DFT results

Within LDA, CdZnSSe [#160] is found to have a lowest optical phonon frequency at Γ (imaginary shown as negative) of 48.21 1/cm.
vanadyl phosphate [#129] (started as P4/n) was studied in LAK, where its ΔH_f equals -2.5 eV/atom. Experiment gives VPO5 (phase not stated) a formation enthalpy of -1658.5 kJ/mol (298 K).
Cs3MoO8 [#121] was studied in HSE, where its optical absorption threshold at 10 per micron equals 5.819 eV, its reflectivity at 589 nm equals 7.554 %, its n at 589 nm equals 1.758, its extinction coefficient κ (λ = 589 nm) equals 0.000, its n at 193 nm equals 1.986 and its extinction coefficient κ (λ = 193 nm) equals 0.318.
LaCr2AlO6 [#146] was studied in PBEsol+DMFT (remark: not the ground state), where its largest long-lived d-shell local moment in the paramagnetic state equals 2.912 μ_B and its max. instantaneous d moment equals 3.055 μ_B.
Within EAM (force field), alpha-tungsten (-0.5% uniaxial strain along [110]) is found to have an average volume per atom of 15 A^3/atom. Experiment gives unstrained W (Im-3m) a volume of 15.85 Å³/atom (298 K, diffraction).
Within HSE, La3Y3Pd8 [R3] is found to have a density of states N(E) averaged over approximately E_F ± 0.4 eV of 0.456 states/eV per atom.
Within r²SCAN+rVV10, MnCo4Al2In [#47] (remark: doubtful) is found to have a magnetic moment per atom of 0.6 μB per atom.
Within HSE, SrSbVO5 [#2] (-3% biaxial strain in the (100) plane, other dimensions held) is found to have a computed minimum direct band gap of 3.517 eV, an E_strain of 7.730 meV atom⁻¹ and a ⟨σ_∥⟩ (tension positive) of -2.387 GPa.
Within GGA-PBEsol, Zn2MoO4 [C2/c] (+2.4% uniaxial strain along [010], other dimensions held) is found to have a reciprocal of the direction-averaged inverse hole effective mass of 0.329 m₀, an E_strain of 1.953 meV atom⁻¹ and an axial stress under uniaxial loading (tensile positive) of 2.319 GPa.
C3H12InN [#160] (at 3 GPa) was studied in HSE06+D3 (remark: doubtful), where its electron band mass equals 1.90 m₀.
Within PET-OMAD-S (machine-learned potential), In3AlP3As [Pm] is found to have a ΔH_f of -0.3 eV/atom.
In4Al2N3Sb3 [P3m1] (at 0.5 GPa) was studied in r²SCAN+rVV10, where its average volume per atom equals 20 A^3/atom.
Within r²SCAN, TmMg3 [#221] is found to have a density of states N(E) averaged over approximately E_F ± 0.2 eV of 2.624 states/eV per atom, a mean Fermi velocity ⟨v_F⟩ of 1.782 10⁵ m/s, a spin polarization near the Fermi level of -73.59 % and a maximum site-projected spin moment of 1.509 μ_B.
Ga4NAs2Sb [#160] was studied in r²SCAN, where its average volume per atom equals 21 A^3/atom.
TaW3Cu2 [#65] was studied in GGA-PBEsol, where its computed energy gap equals 0.0 eV.
TiTa7 [#123] (+1% uniaxial strain along [001]) was studied in GGA-PBEsol, where its average volume per atom equals 18 A^3/atom.